Simulation summary

PBEsol gives HfZnNa$_{2}$O$_{4}$ (C2/m) a Debye temperature (elastic) of 440.0 K. Measurements on unstrained MnBiO3 (phase not stated) find a saturation moment per atom of 0.72 μB (polycrystal, bulk). PBE predicts that MnBiO$_{3}$ (R3m) ((11$\bar{2}$0) plane strained biaxially by -2%) has a net magnetic moment μ of 0.8 μB/atom. PBE+D3(BJ) gives WZrS4 (P-6m2) a cell volume per atom of 19 Å^3/atom. PBE gives Cu2AlGaO4 (P-3m1) (-2.4% biaxial strain in the (10-10) plane) a cell volume per atom of 11 Å^3/atom. PET-OMAD-S (machine-learned potential) gives Nb$_{4}$TaCN$_{4}$ (P3m1) a single-crystal elastic constant C44 of 164.5 GPa. LDA+U predicts that MgZnO2 (R-3m) (remark: doubtful: it includes the strain energy of another functional's geometry) has a ΔE relative to Fmm2 of -37.37 meV/atom. Stillinger-Weber (force field) gives Cd7S5Se2 (I-4m2) a compression modulus of 59 GPa. PET-OMat-S (machine-learned potential) gives Al$_{6}$CuIr (P$\bar{6}$m2) a cell volume per atom of 16 Å^3/atom. PBE predicts that NbScCa$_{2}$O$_{6}$ (P4/mmm) has a computed minimum direct band gap of 1.474 eV. PET-OMat-S (machine-learned potential) predicts that ordered Al$_{2}$Ge$_{0.5}$Si$_{0.5}$S$_{5}$ (Pmn2$_{1}$) has a lowest zone-centre optic mode frequency (negative when imaginary) of -52.06 cm⁻¹. PET-MAD-S 1.6 (machine-learned potential) predicts that CdGeBi$_{2}$ (P$\bar{4}$m2) has a cell volume per atom of 29 Å^3/atom. In experiments on unstrained In3Ru (P42/mnm), a = 6.995, c = 7.236 Å (powder X-ray diffraction). PBE predicts that In$_{3}$Ru (P4$_{2}$/mnm) (uniaxial strain ε = +1.5% along [110]) has a length of lattice vector a of 7.138 Å, a unit-cell edge length c of 7.309 Å, a density ρ of 7.947 g cm⁻³, a mean NN distance of 2.704 Å, a minimum first-shell coordination distance d$_{min}$ of Ru of 2.684 Å and a distance from Ru to its farthest first-shell neighbor of 3.155 Å.